First-principles data

[PET-OMAD-S (machine-learned potential)] SrNiF6 (R-3m), at 4 GPa: lowest optical phonon at the zone centre (negative if imaginary) = -50.03 cm⁻¹
[HSE06] Sc2TiSiC (P4/mmm): lowest optical phonon at the zone centre (negative if imaginary) = 120.0 cm⁻¹
[PBEsol] MgCd₃SeTe₃ (Pm, no. 6): lowest optical phonon at the zone centre (negative if imaginary) = 27.58 cm⁻¹
[r²SCAN] BaAg₂GaGe (I4mm, no. 107): lowest optical phonon at the zone centre (negative if imaginary) = 43.03 cm⁻¹
[HSE06+D3(BJ)] MgPb₂I₆ (C2/m, no. 12), uniaxial [010] strain of -1.5%: lowest optical phonon at the zone centre (negative if imaginary) = 11.96 cm⁻¹
[EAM (force field)] Pt₃Au₂ (R-3m, no. 166), [11-20], [0001] shear strain component = +1.5%: lowest optical phonon at the zone centre (negative if imaginary) = 36.53 cm⁻¹
[rVV10] Se₅S₃ (P1, no. 1), P = 6 GPa: lowest optical phonon at the zone centre (negative if imaginary) = 33.60 cm⁻¹
[PBEsol] Rh₅Ge₃ (Cmmm, no. 65), same cell size and shape as Rh₅Sn₃: lowest optical phonon at the zone centre (negative if imaginary) = -89.63 cm⁻¹
[PET-OMat-S (machine-learned potential)] ZrGe₄SiN₈ (R3m, no. 160): lowest optical phonon at the zone centre (negative if imaginary) = 77.48 cm⁻¹, mean lattice thermal conductivity at 300 K = 4.786 W/(m K), lattice thermal conductivity across the c axis at 300 K = 4.082 W/(m K), lattice thermal conductivity along the c axis at 300 K = 6.193 W/(m K), mean lattice thermal conductivity at 300 K with a single isotope of each element = 4.873 W/(m K)
[Stillinger-Weber (force field)] HgZnSSe (R3m, no. 160): lowest optical phonon at the zone centre (negative if imaginary) = 40.61 cm⁻¹
[PBEsol] AlInN₂ (P-4m2, no. 115), uniaxial [100] strain of +1%: lowest optical phonon at the zone centre (negative if imaginary) = 201.8 cm⁻¹
[PBEsol] LuSbTe (I4/mmm, no. 139): lowest optical phonon at the zone centre (negative if imaginary) = 39.18 cm⁻¹
[r²SCAN] AuIn2SbTe2 (I-4m2), on the lattice of AgIn2SbTe2: lowest optical phonon at the zone centre (negative if imaginary) = 19.08 cm⁻¹
[HSE06] Au3Li (Pm-3m), on the lattice of Au3Cu: lowest optical phonon at the zone centre (negative if imaginary) = 89.23 cm⁻¹
[MACE-MPA-0 (machine-learned potential)] Ag2BiSbSe4 (P2/m): lowest optical phonon at the zone centre (negative if imaginary) = 38.73 cm⁻¹
[r2SCAN+D3(BJ)] 2H-tungsten diselenide (P6₃/mmc, no. 194), P = 0.5 GPa: lowest optical phonon at the zone centre (negative if imaginary) = 24.28 cm⁻¹, mean lattice thermal conductivity at 300 K = 40.72 W/(m K), lattice thermal conductivity across the c axis at 300 K = 59.14 W/(m K), lattice thermal conductivity along the c axis at 300 K = 3.877 W/(m K), mean lattice thermal conductivity at 300 K with a single isotope of each element = 43.96 W/(m K); vs measured: WSe2 (P63/mmc) at ambient pressure: thermal conductivity 2.45 W/(m K) (along c, 295 K, time-domain thermoreflectance), thermal conductivity 40 W/(m K) (in the basal plane, 295 K, time-domain thermoreflectance)
[PBEsol] ScPt₂Sn (P6₃/mmc, no. 194): lowest optical phonon at the zone centre (negative if imaginary) = 46.26 cm⁻¹, resistivity from phonons at 300 K (in the basal plane) = 15.71 μΩ cm, resistivity from phonons at 300 K (along c) = 50.88 μΩ cm, electron-phonon coupling constant λ = 0.340, electrons' mean free path at 300 K = 8.360 nm
[GFN1-xTB (tight binding)] SiGe (Fmmm, no. 69), P = 1 GPa: lowest optical phonon at the zone centre (negative if imaginary) = 82.78 cm⁻¹
[PBEsol] Ir4Ni2AlIn5 (I4/mmm): lowest optical phonon at the zone centre (negative if imaginary) = 66.73 cm⁻¹
[r2SCAN+D3(BJ)-ATM] BeCdO2 (I-42d), at 6 GPa: lowest optical phonon at the zone centre (negative if imaginary) = 125.6 cm⁻¹, mean electronic relative permittivity = 4.219, long-wavelength refractive index (mean over directions) = 2.054, birefringence (extraordinary less ordinary index) = -0.010
[PBEsol] BeZnGe₂As₄ (I-4, no. 82): lowest optical phonon at the zone centre (negative if imaginary) = 80.92 cm⁻¹, mean lattice thermal conductivity at 300 K = 24.42 W/(m K), lattice thermal conductivity across the c axis at 300 K = 25.13 W/(m K), lattice thermal conductivity along the c axis at 300 K = 23.01 W/(m K), mean lattice thermal conductivity at 300 K with a single isotope of each element = 25.49 W/(m K)
[LDA] CuTlTe₂ (I-42d, no. 122): lowest optical phonon at the zone centre (negative if imaginary) = 38.34 cm⁻¹
[r²SCAN] CdZn₃Se₃Te (P3m1, no. 156), uniaxial [11-20] strain of +1.5%: lowest optical phonon at the zone centre (negative if imaginary) = 27.62 cm⁻¹
[PET-MAD-S 1.6 (machine-learned potential)] BaSrCuO2Se (I4/mmm): lowest optical phonon at the zone centre (negative if imaginary) = 84.44 cm⁻¹
[r²SCAN] Hf₂Nb₅ (R-3m, no. 166): lowest optical phonon at the zone centre (negative if imaginary) = 22.77 cm⁻¹
[PET-MAD-S 1.6 (machine-learned potential)] PNO (I2₁2₁2₁, no. 24), biaxially strained by +2% in the (010) plane: lowest optical phonon at the zone centre (negative if imaginary) = 207.1 cm⁻¹, mean lattice thermal conductivity at 300 K = 49.91 W/(m K), mean lattice thermal conductivity at 300 K with a single isotope of each element = 49.97 W/(m K)
[r²SCAN] BeHg2Zn2Se5 (I-4m2), +1.2% uniaxial strain along [100]: lowest optical phonon at the zone centre (negative if imaginary) = 22.29 cm⁻¹
[SevenNet-0 (machine-learned potential)] Ga₅P₃Sb₂ (R3m, no. 160), uniaxial [11-20] strain of +1.6%: lowest optical phonon at the zone centre (negative if imaginary) = 26.30 cm⁻¹
[PBEsol] Ba₃Sr₃P₃ICl₂ (Cm, no. 8), biaxially strained by -3.6% in the (001) plane: lowest optical phonon at the zone centre (negative if imaginary) = 58.62 cm⁻¹
[PBEsol] CuAu-ordered GaAlN₂ (P-4m2, no. 115), [100], [001] shear strain component = +2.25%: lowest optical phonon at the zone centre (negative if imaginary) = 251.6 cm⁻¹, mean lattice thermal conductivity at 300 K = 131.7 W/(m K), lattice thermal conductivity across the c axis at 300 K = 143.8 W/(m K), lattice thermal conductivity along the c axis at 300 K = 107.3 W/(m K), mean lattice thermal conductivity at 300 K with a single isotope of each element = 140.3 W/(m K)
[PBEsol] ZrNbAl4 (F-43m), -0.5% biaxial strain in the (001) plane: lowest optical phonon at the zone centre (negative if imaginary) = 143.1 cm⁻¹
[r²SCAN] Cd₂Zn₃S₅ (I-4m2, no. 119): lowest optical phonon at the zone centre (negative if imaginary) = 45.56 cm⁻¹, mean electronic relative permittivity = 5.495, long-wavelength refractive index (mean over directions) = 2.344, birefringence (extraordinary less ordinary index) = 0.018